Computed values

triclinic In2TeSe5 [No. 1] was studied in r2SCAN+rVV10, where its formation energy equals -0.40 eV per atom.
Within the RPA on the spins' coupling (on r2SCAN+U's orbitals), monoclinic Mn4LiO8 [No. 8] is found to have a lead of parallel spins by the RPA of -23 meV per magnetic atom.
Within r2SCAN+U, by a search for non-collinear orders, CuFeO2 [R-3] is found to have a net moment with spins free to turn of 0.00 μB per formula unit.
monoclinic Tc4TaZr3C4 [No. 3] was studied in a learned potential, on a structure that the potential relaxed and DFT didn't, where its volume by a learned potential, on a structure that it relaxed and DFT didn't equals 13.07 Å³ per atom, its formation energy by a learned potential, on a structure that it relaxed and DFT didn't equals -0.590 eV per atom and its energy above rivals by a learned potential, on a structure that it relaxed and DFT didn't equals 75 meV per atom.
orthorhombic triiron boride [No. 62] was studied in DFT (r2SCAN), where its density equals 7.45 g/cm³, its energy above competing phases equals 21 meV/atom, its cohesive energy equals 5.21 eV/atom and its states at Fermi level equals 0.43 per eV per atom. When Fe3B (tetragonal, I-4) is measured, the density is 7.3 g/cm³ (theoretical density).
Within r2SCAN+rVV10, Y2VTe5 [P-1] is found to have a density of 5.98 g/cm³, an energy above competing phases of 117 meV/atom, a cohesive energy of 4.41 eV/atom and a states at Fermi level of 0.23 per eV per atom.
Within DFT (r2SCAN), B-vanadium(V) oxide is found to have a volume of 10.2 Å³ per atom. Experimentally, V2O5 (Pmmn) has a volume of 12.65 Å³/atom (diffraction).
orthorhombic FeMgCuO3 [No. 61] was studied in r2SCAN+U, where its density equals 4.92 g/cm³ and its energy above competing phases equals 27 meV/atom.
Within DFT (r2SCAN), tetragonal Al2InCo4Mn [No. 139] is found to have a formation energy of -0.17 eV per atom.
cubic NiSc [No. 221] was studied in RPA on RPBE's orbitals, for r2SCAN's lowest face, where its surface energy by the RPA equals 1.59 J/m².
Within r2SCAN+rVV10, monoclinic Bi4CaSr3Fr4 [No. 6] is found to have a bulk modulus of 20 GPa.
a monoclinic CuNiSc2(210) slab [No. 11] (spin polarisation off) was studied in DFT (r2SCAN), where its work function equals 3.62 eV.